According to DFT (PBE), BaCoCu$_9$Si$_4$ (space group C2/m, no. 12) has a formation energy of -0.2 eV atom⁻¹.
Measurements on AgI (P63mc) find a highest zone-centre phonon of 112 cm⁻¹ (nanostructure, Raman scattering). According to DFT (r2SCAN), AgI (space group Fm-3m) (remark: without LO-TO splitting) has a top zone-centre optical mode of 58 cm^-1.
At the DFT (PBEsol) level, ScCd2 (space group P6/mmm) (at 3 GPa) shows an electronic density of states near the Fermi level (within about 0.2 eV) of 0.710 states/eV per atom and a Fermi-surface average of v$_F$ of 4.959 10⁵ m/s.
At the vdW-DF-cx level, GaVTe$_4$ (space group P-6m2, no. 187) (with the lattice vectors of AlVTe$_4$) shows an electronic density of states near the Fermi level (within about 0.2 eV) of 0.744 states/eV per atom, a near-E$_F$ spin polarization of -23.45 % and a largest single-site spin moment (m$_{max}$) of 0.751 Bohr magnetons.
In the lab, CsAgO (I4/mmm) shows a volume of 26.96 Å³/atom (diffraction). According to MACE-MPA-0 (machine-learned potential), CsAgO (space group I4/mmm, no. 139) (I4/m starting geometry) has a mean atomic volume of 28 Å³/atom.
At the B3LYP level, RbCaScN$_2$ (space group P-4m2, no. 115) shows a calculated energy band gap of 2.5 eV.
At the revPBE level, perovskite CsCdF3 (-2% (001) biaxial strain) shows a calculated lowest direct bandgap of 4.800 eV.
In the lab, unstrained KNbO3 (cubic, Pm-3m) shows a highest zone-centre phonon of 826 cm⁻¹ (710 K, LO3 mode, IR reflectance). According to MACE-MPA-0 (machine-learned potential), cubic perovskite KNbO$_3$ (-1% (001) biaxial strain) (remark: without LO-TO splitting) has a top zone-centre optical mode of 469 cm^-1.
According to SevenNet-0 (machine-learned potential), Hg2MgSTe2 (space group Imm2) has a lowest zone-centre optic mode frequency (negative when imaginary) of 10.30 cm^-1.
At the DFT (PBE) level, SrPbRu2O6 (space group Amm2) (remark: doubtful: it includes the strain energy of another functional's geometry) shows a formation energy of -1.4 eV atom⁻¹.
According to TPSS, ordered W$_{0.6}$Mo$_{0.4}$ (space group Fmmm, no. 69) (-3.6% (100) biaxial strain) has an electronic density of states near the Fermi level (within about 0.2 eV) of 0.524 states/eV per atom.
According to DFT (PBE), Ho4Co7Si2 (space group Pbam) has a formation energy of -0.3 eV atom⁻¹.
According to DFT (PBE), ordered In$_{0.5}$Ga$_{0.5}$AlSe$_3$ (space group Cm, no. 8) (remark: doubtful) has an orientationally averaged effective hole mass (harmonic average) of 0.689 m₀.
According to DFT (PBE), HfGe$_2$SiO$_8$ (space group Imm2, no. 44) (external pressure of 4 GPa) has an average electron effective mass of 0.31 m₀.
According to PET-OMAD-S (machine-learned potential), YAlN$_2$ (space group R3m, no. 160) has a lowest zone-centre optic mode frequency (negative when imaginary) of 143.2 cm^-1.
At the DFT (PBEsol) level, ordered Sn$_{0.5}$Si$_{0.5}$O$_2$ (space group Cmmm, no. 65) (-2% (001) biaxial strain) (remark: without LO-TO splitting) shows a top zone-centre optical mode of 868 cm^-1.